Calculated properties

Within HSE06+D3, BiSbTe3 (P2/m) is found to have a calculated bandgap of 0.36 eV.

Within r²SCAN, Mg2Ni3Zn (R-3m) is found to have a calculated bandgap of 0.00 eV.

In experiments on C (Fd-3m), the band gap is 5.33 eV (diamond). C (carbon) (Fd3̄m, No. 227) was studied in HSE06, where its calculated bandgap equals 5.30 eV.

In experiments on V4O7 (P-1), the band gap is 0.15 eV. Within r2SCANh, Magnéli phase tetravanadium heptoxide is found to have a calculated bandgap of 0.93 eV.

FeCuNa₂O₄ (P2/m, No. 10) was studied in HSE06, where its calculated bandgap equals 0.00 eV.

indium beta-alumina (Al₁₁InO₁₇) was studied in HSE06, where its calculated bandgap equals 4.74 eV.

In the lab, ZnNdAsO (P4/nmm) shows an optical gap of 1.9 eV (roughly, at an unstated temperature, by optical measurement). Within HSE06, ZnNdAsO (P4/nmm, No. 129) (remark: 4f levels left out) is found to have a calculated bandgap of 1.61 eV.

InZn₂NaTe₄ (I4̄, No. 82) was studied in DD-r2SCANH with spin-orbit coupling, where its calculated bandgap equals 1.56 eV.

TeI3Cl (Pmn21) was studied in HSE06, where its calculated bandgap equals 1.64 eV.

Within r2SCAN+rVV10, BiIn2S4 (Imma) is found to have a calculated bandgap of 0.00 eV.

When AlAs (zincblende, F-43m) is measured, the band gap is 2.15 eV (298 K). Within HSE06, AlAs (Cmcm) is found to have a calculated bandgap of 0.00 eV.

Cd₂HgO₃ (C2/m, No. 12) was studied in HSE06, where its calculated bandgap equals 1.38 eV.

When CdLi2GeS4 (Pmn21) is measured, the band gap is 3.15 eV. Within DD-RSH-CAM with spin-orbit coupling, wurtz-stannite CdLi₂GeS₄ is found to have a calculated bandgap of 4.34 eV.

Within HSE06, MgCdBr4 (R-3m) is found to have a calculated bandgap of 4.51 eV.

Within HSE06, K₃Ta(O₂)₄ (potassium tetraperoxotantalate) (I4̄2m, No. 121) is found to have a calculated bandgap of 5.41 eV.

Sm3Ge2Si2 (Immm) was studied in r²SCAN (remark: 4f levels left out), where its calculated bandgap equals 0.00 eV.

Ta₂ZnPb₃O₉ (Cm, No. 8) was studied in G0W0 with spin-orbit coupling, where its calculated bandgap equals 3.95 eV.

Within r2SCANh, Nb₂O₄F (P2₁/c, No. 14) is found to have a calculated bandgap of 1.69 eV.

Within an optimally tuned hybrid, Mg2Si5N8 (Cc) is found to have a calculated bandgap of 5.60 eV.

Within PBEsol, PaTlO₃ (Pm3̄m, No. 221) is found to have a calculated bandgap of 2.73 eV.

Ba4Ti3O10 (Fmm2) was studied in DD-r2SCANH with spin-orbit coupling, where its calculated bandgap equals 4.45 eV.

Within r2SCANh, Ti₃PbO₇ (P2₁/m, No. 11) is found to have a calculated bandgap of 3.17 eV.

Experiment gives Li2MgGeO4 (Pmn21) a band gap of 5.47 eV (orthorhombic Pmn2_1, powder, 300 K, diffuse reflectance spectroscopy). Li2MgGeO4 (Pmn21) was studied in HSE06, where its calculated bandgap equals 5.87 eV.

Within r2SCAN+rVV10, Bi₂LuO₄Br (P4/mmm, No. 123) is found to have a calculated bandgap of 1.80 eV.

LaBiO2I2 (P4mm) was studied in DD-r2SCANH with spin-orbit coupling, where its calculated bandgap equals 2.30 eV.

Bi₂CaSe₄ (R3̄m, No. 166) was studied in HSE06, where its calculated bandgap equals 1.31 eV.

Within HSE06, Al₂CuLiTe₄ (I4̄, No. 82) is found to have a calculated bandgap of 2.63 eV.

AuK₅I₄ (I4/mmm, No. 139) was studied in HSE06, where its calculated bandgap equals 3.52 eV.

In experiments on MgTa2O6 (P42/mnm), the band gap is 4.28 eV (absorption edge in optical transmission). Within r²SCAN, MgTa₂O₆ (magnesium tantalate) (P4₂/mnm, No. 136) is found to have a calculated bandgap of 3.40 eV.

Within HSE06+D3, ZnGeAsP (I2₁2₁2₁, No. 24) is found to have a calculated bandgap of 1.69 eV.

ZnCd₂Hg₂Se₅ (C2, No. 5) was studied in r2SCAN+rVV10, where its calculated bandgap equals 0.41 eV.

Within GW (G0W0@r2SCAN), VMg₂N₃ (Cmc2₁, No. 36) is found to have a calculated bandgap of 3.35 eV.